Computed values

When BaFe2P2 (I4/mmm) is calculated with GGA-PBEsol, the total magnetic moment per atom is 0.00 Bohr magnetons per atom.
We ran r²SCAN+U on ordered W0.5Mo0.5IBr2 (Pmma, orthorhombic) and found that its total magnetic moment per atom is 0.00 Bohr magnetons per atom.
When hexagonal divanadium nitride is calculated with GGA-PBE, the total magnetic moment per atom is 0.00 Bohr magnetons per atom.
When CsMnSbSe4 (I-4, tetragonal) is calculated with r²SCAN, the total magnetic moment per atom is 0.00 Bohr magnetons per atom.
We ran r²SCAN on Sr2ZrSnO6 (P21/c) and found that its total magnetic moment per atom is 0.00 Bohr magnetons per atom.
We ran HSE on gallium zirconium fluoride (GaZrF5) (P4mm, tetragonal) and found that its total magnetic moment per atom is 0.00 Bohr magnetons per atom.
Experimentally, ScFe2 (P63/mmc) has a net moment of 0.967 μB/atom (at 4.2 K, by magnetometry). We ran r²SCAN on ScFe2 intermetallic (Imma, orthorhombic) and found that its total magnetic moment per atom is 1.46 Bohr magnetons per atom.
When TaTc2Al intermetallic (Fm-3m, cubic) is calculated with r²SCAN, the total magnetic moment per atom is 0.00 Bohr magnetons per atom.